Calculated properties

PBEsol gives β-Co a mean atomic volume of 10.4 Å^3/atom. In experiments on it, the volume is 11.13 Å³/atom (291 K, diffraction). MACE-MPA-0 (machine-learned potential) gives KInTe2 in I4/mcm a mean atomic volume of 37.1 Å^3/atom. In experiments on it, the volume is 33.78 Å³/atom (296 K, diffraction). EAM (force field) gives AuAg2 in P-3m1, #164 a mean atomic volume of 16.9 Å^3/atom. PBE gives InGaO3 in Pna21, #33 a mean atomic volume of 11.1 Å^3/atom. Measurements on InGaO3 (P63/mmc) find a volume of 11.42 Å³/atom (diffraction). PBEsol predicts that ordered Mn2RuSi0.5Ge0.5 in P-4m2, #115 (remark: doubtful) has a mean atomic volume of 12.0 Å^3/atom. LDA predicts that ordered Sn0.2Ge0.4Si0.4 in Cm, #8 has a mean atomic volume of 23.3 Å^3/atom. PBEsol gives LiIrGa2 in Fm-3m a mean atomic volume of 13.7 Å^3/atom. In experiments on it, the volume is 13.53 Å³/atom (diffraction). PBEsol gives CuNiZn2 in P4/mmm, #123 a mean atomic volume of 11.9 Å^3/atom. PBEsol gives ordered HfSi0.5Sn0.5 in P21/m, #11 a mean atomic volume of 19.3 Å^3/atom. PBEsol gives TiGe2O6 in C2 a mean atomic volume of 15.2 Å^3/atom. PBEsol gives ordered Sn0.25Si0.25Ge0.5 in R3m, #160 a mean atomic volume of 24.8 Å^3/atom. PET-MAD-S 1.6 (machine-learned potential) predicts that o-HfO2 in Pca21, #29 has a mean atomic volume of 11.1 Å^3/atom. Experiment gives HfO2 (P21/c) a volume of 11.53 Å³/atom (diffraction). r2SCAN+D3(BJ) predicts that stishovite (SiO2) in P42/mnm has a mean atomic volume of 7.7 Å^3/atom. As measured, it has a volume of 7.75 Å³/atom (diffraction). SevenNet-0 (machine-learned potential) gives Cs6OBr3Cl in R-3c a mean atomic volume of 44.3 Å^3/atom. PBE predicts that Ti2NbN3 in C2/m, #12 has a mean atomic volume of 10.0 Å^3/atom. PBE gives Ga2NAs in R3m, #160 a mean atomic volume of 17.6 Å^3/atom. PET-OMat-S (machine-learned potential) predicts that Fe3Co3NiPd2 in P31m, #157 has a mean atomic volume of 12.3 Å^3/atom. PET-MAD-S 1.6 (machine-learned potential) predicts that NaAuF4 in I4/mcm, #140 has a mean atomic volume of 13.7 Å^3/atom. When NaAuF4 (I4/mcm) is measured, the volume is 13.90 Å³/atom (diffraction). SevenNet-l3i5 (machine-learned potential) predicts that rocksalt RbCl has a mean atomic volume of 37.4 Å^3/atom. Measurements on it find a volume of 35.60 Å³/atom (diffraction). PBE predicts that ordered Cd0.2Mg0.6Zn0.2O in Cm, #8 has a mean atomic volume of 13.1 Å^3/atom. PBE+D3(BJ) gives β-InSe a mean atomic volume of 29.2 Å^3/atom. SevenNet-0 (machine-learned potential) predicts that ordered Cs0.5Rb0.5CuO2 in Amm2, #38 has a mean atomic volume of 21.7 Å^3/atom. PBEsol gives La2ScInO6 in P21/c, #14 a mean atomic volume of 13.5 Å^3/atom. PBE+D3(BJ) gives CoNiO4 in P2/m, #10 a mean atomic volume of 10.0 Å^3/atom.